DFT results

Q: What does MACE-MPA-0 (machine-learned potential) give for Sr2RuNbO6 (I4/m) (remark: without LO-TO splitting)?
A: The highest zone-center phonon frequency is 683 cm-1.

Q: What does r2SCAN give for AlN (Fm-3m) (remark: without LO-TO splitting)?
A: The highest zone-center phonon frequency is 467 cm-1.
When AlN (F-43m) is measured, the highest zone-centre phonon is 646 cm⁻¹ (film, infrared spectroscopic ellipsometry).

Task: estimate the LDA result for cubic LAO (ε_[111] = -1.5%, uniaxial) (remark: without LO-TO splitting).
Answer: highest zone-center phonon frequency 718 cm-1

Q: What does PBE give for calcium acetylide-I (I4/mmm, No. 139) (remark: without LO-TO splitting)?
A: The highest zone-center phonon frequency is 1861 cm-1.
Experimentally, it has a highest zone-centre phonon of 1858 cm⁻¹ (Raman).

Task: estimate the MACE-MPA-0 (machine-learned potential) result for In3Cl2I (P-6m2, No. 187) (remark: without LO-TO splitting).
Answer: highest zone-center phonon frequency 141 cm-1

Task: estimate the PET-MAD-S 1.6 (machine-learned potential) result for half-Heusler YPdBi (F-43m) (remark: without LO-TO splitting).
Answer: highest zone-center phonon frequency 157 cm-1

Q: What does MACE-MPA-0 (machine-learned potential) give for Li2VBiO6 (R3) (remark: without LO-TO splitting)?
A: The highest zone-center phonon frequency is 713 cm-1.

Task: estimate the LDA result for B20 cobalt monosilicide (remark: without LO-TO splitting).
Answer: highest zone-center phonon frequency 452 cm-1
Measurements on CoSi (P213) find a highest zone-centre phonon of 420 cm⁻¹ (single crystal, infrared reflectivity).

Q: What does PBE give for AlAuSc (F-43m, No. 216) (remark: without LO-TO splitting)?
A: The highest zone-center phonon frequency is 240 cm-1.

Task: estimate the PBE result for Cd2HgS3 (P3m1) (remark: without LO-TO splitting).
Answer: highest zone-center phonon frequency 276 cm-1

Q: What does PET-OMAD-S (machine-learned potential) give for AgGaC (F-43m) (remark: without LO-TO splitting)?
A: The highest zone-center phonon frequency is 164 cm-1.

Q: What does PBE+D3(BJ) give for PbTiI6 (R3) (remark: without LO-TO splitting)?
A: The highest zone-center phonon frequency is 184 cm-1.

Q: What does PBEsol give for rock-salt VC (Fm-3m) (-2% biaxial strain in the (001) plane) (remark: without LO-TO splitting)?
A: The highest zone-center phonon frequency is 641 cm-1.

Task: estimate the PBE result for strontium magnesium tungstate (I4/m, No. 87) (at a pressure of 20 GPa) (remark: without LO-TO splitting).
Answer: highest zone-center phonon frequency 914 cm-1
When Sr2MgWO6 (I4/m) at ambient pressure is measured, the highest zone-centre phonon is 857 cm⁻¹ (powder, Raman).

Q: What does SevenNet-0 (machine-learned potential) give for LuAlLa2O6 (P3m1, No. 156) (remark: without LO-TO splitting)?
A: The highest zone-center phonon frequency is 730 cm-1.

Task: estimate the PBE result for a nanosheet of indium monoselenide (biaxial strain ε∥ = -2%) (remark: without LO-TO splitting).
Answer: highest zone-center phonon frequency 223 cm-1